Calculated properties

HSE06 gives GeLi2O3 in Cmc21 a theoretical energy band gap of 5.67 eV. Experimentally, it has an optical gap of 6.0 eV.

r²SCAN, from the Fermi surface predicts that NTiV2 in P4/nmm has a directionally averaged Drude plasma energy of 3.00 eV.

r²SCAN predicts that AlTh in Cmcm has an ωp,mid/ωp,max (principal values) of 0.64, a planar-surface αs of 38 %, a luminous transmittance in daylight (10 nm film) of 15.9 %, a localized surface plasmon resonance quality factor −ε1/ε2 at 555 nm of 0.21, a R(555 nm) of 62 % and a difference in reflectivity between polarization directions at a wavelength of 555 nm of 2 points.

r²SCAN predicts that Hf4N5Na in Immm has a magnetic moment of 0.00 μ_B/atom.